First-principles data

Task: estimate the PBEsol result for Ca3CdO in Pm-3m.
Answer: mass density 3.67 g/cc, ΔE vs. competing phases 24 meV atom⁻¹ and N(EF) 0.58 per eV per atom

Q: What does r2SCAN+rVV10 give for In2GeSe in I-42d?
A: The V/N is 29.2 A^3/atom.

Task: estimate the r2SCAN+rVV10 result for Ag2MgGeTe4 in Pc.
Answer: mass density 5.44 g/cc, ΔE vs. competing phases 26 meV atom⁻¹ and cohesive energy 3.07 eV per atom

Task: estimate the r2SCAN+rVV10 result for Ag2CdP8 in P21/c.
Answer: shear modulus 31 GPa and Young's modulus E 80 GPa

Task: estimate the AMSET without the carriers' screening of phonons (r2SCAN's bands fitted to HSE06's, with spin-orbit coupling) result for CsCuO in Pnma (temperature: 600, bands: hse06, carriers: holes, doping: 19).
Answer: p-type carrier mobility at 600 K computed with AMSET 2 cm2/V·s, hole mobility μh at 600 K along the second-highest-mobility axis (AMSET) 0.0 cm2/V·s, ratio of POP to total scattering rate for holes in the pristine crystal at T = 600 K 96 %, 1/τ_POP (holes, pure crystal, 600 K) 969.9 per ps, μp from AMSET at 600 K and 10¹⁹ holes/cm³ 2 cm2/V·s and hole conductivity σp from AMSET (10¹⁹ holes/cm³, 600 K) 3 S/cm

Task: estimate the the bands' velocities (r2SCAN, with PBEsol's spin-orbit correction) result for WB2 (tungsten diboride) in R-3m (spin-orbit: if heavy).
Answer: intraband plasma energy at the r2SCAN level 3.58 eV

Q: What does LDA give for LiIn2S4 in Fd-3m?
A: The bulk modulus B0 is 56 GPa.

Q: What does r²SCAN give for the (115) facet of Mg6GeSb in P4/nmm?
A: The E_surf is 0.67 J m⁻².

Task: estimate the Boltzmann equation in the hybrid HSE06 result for MgGa2GeN4 in I-42m (temperature: 300).
Answer: average lattice thermal conductivity at 300 K from the Boltzmann transport equation (HSE06) 92.92 W/mK, lattice thermal conductivity along the least conductive direction at 300 K (BTE, HSE06) 92.41 W/mK, lattice thermal conductivity anisotropy ratio κ_max/κ_min at 300 K (BTE, HSE06) 1.02, average phonon broadening relative to mode frequency at 300 K from the BTE with the HSE06 hybrid functional 0.41 % and coherence (tunnelling) conductivity normalised to total κL at 300 K (HSE06 + BTE) 0.15 %

Q: What does r²SCAN give for NaSrS in P4/nmm?
A: The net magnetic moment μ is 0.00 μ_B/atom.

Experimentally, Zn2SiO4 (R-3) has a volume of 12.52 Å³/atom (diffraction).
Task: estimate the PBEsol result for Zn2SiO4 (zinc orthosilicate) in R-3.
Answer: V/N 12.4 A^3/atom

Task: estimate the r²SCAN result for MgZr4C5 in I4/m.
Answer: shear modulus 113 GPa and Young's modulus E 284 GPa